Simulation summary

* NaYOsH6 (space group F-43m, No. 216): G0W0 with the Bethe-Salpeter equation (from r2SCAN) calculated G0W0+BSE optical gap 3.78 eV, lowest direct exciton energy (G0W0+BSE) 3.83 eV, calculated exciton binding energy included in the optical gap 0.60 eV
* wolframite-type ZnWO4: G0W0 with the Bethe-Salpeter equation (from r2SCAN) calculated G0W0+BSE optical gap 4.11 eV, lowest direct exciton energy (G0W0+BSE) 4.11 eV, calculated exciton binding energy included in the optical gap 0.46 eV
* Cs2BrClF2 (space group I4mm, No. 107): G0W0 with the Bethe-Salpeter equation (from r2SCAN) calculated G0W0+BSE optical gap 3.13 eV, lowest direct exciton energy (G0W0+BSE) 3.13 eV, calculated exciton binding energy included in the optical gap 2.97 eV
* LiAl7Si2N10 (space group P21, No. 4): G0W0 with the Wannier-Mott model (from r2SCAN) (remark: estimated for the indirect exciton, with the direct one at 6.13 eV, and with the binding by the Wannier-Mott model) calculated G0W0+BSE optical gap 5.96 eV
* CsPb2Nb3O10 (space group Pmc21, No. 26): G0W0 with the Wannier-Mott model (from r2SCAN) (remark: estimated for the indirect exciton, with the direct one at 3.54 eV, and with the binding by the Wannier-Mott model) calculated G0W0+BSE optical gap 3.04 eV
* Ba2ZnTeO6 (space group Fm-3m, No. 225): G0W0 with the Wannier-Mott model (from r2SCAN) (remark: with the binding by the Wannier-Mott model) calculated G0W0+BSE optical gap 3.07 eV; vs measured: Ba2ZnTeO6 (12-layer polytype, R-3m): band gap 3.52 eV (powder, UV-visible absorption)
* Na2PdP2S6 (space group C2/m): G0W0 with the Bethe-Salpeter equation (from r2SCAN) (remark: estimated for the indirect exciton, with the direct one at 1.87 eV) calculated G0W0+BSE optical gap 1.57 eV
* LiCuO2 (space group P21/c, No. 14): G0W0 with the Wannier-Mott model (from r2SCAN) (remark: with the binding by the Wannier-Mott model) calculated G0W0+BSE optical gap 1.61 eV
* K2HfAs2O6 (space group R-3m, No. 166): G0W0 with the Bethe-Salpeter equation (from r2SCAN) (remark: estimated for the indirect exciton, with the direct one at 5.44 eV) calculated G0W0+BSE optical gap 5.02 eV
* CaLa2Te4 (space group I-42d, No. 122): G0W0 with the Wannier-Mott model (from r2SCAN) (remark: with the binding by the Wannier-Mott model) calculated G0W0+BSE optical gap 2.18 eV
* ScSBr (space group Pmmn, No. 59): G0W0 with the Bethe-Salpeter equation (from r2SCAN) calculated G0W0+BSE optical gap 3.50 eV, lowest direct exciton energy (G0W0+BSE) 3.53 eV, calculated exciton binding energy included in the optical gap 0.40 eV
* Ba2TiSnO6 (space group Fm-3m): G0W0 with the Bethe-Salpeter equation (from r2SCAN) calculated G0W0+BSE optical gap 3.97 eV, lowest direct exciton energy (G0W0+BSE) 4.03 eV, calculated exciton binding energy included in the optical gap 0.93 eV
* Ba2AgO2Cl (space group R-3m, No. 166): G0W0 with the Bethe-Salpeter equation (from r2SCAN) calculated G0W0+BSE optical gap 3.43 eV, lowest direct exciton energy (G0W0+BSE) 3.43 eV, S1 exciton binding energy on the G₀W₀ band structure 1.00 eV
* LiBa2AgO4 (space group I4/mmm, No. 139): G0W0 with the Bethe-Salpeter equation (from r2SCAN) (remark: estimated for the indirect exciton, with the direct one at 1.70 eV) calculated G0W0+BSE optical gap 1.57 eV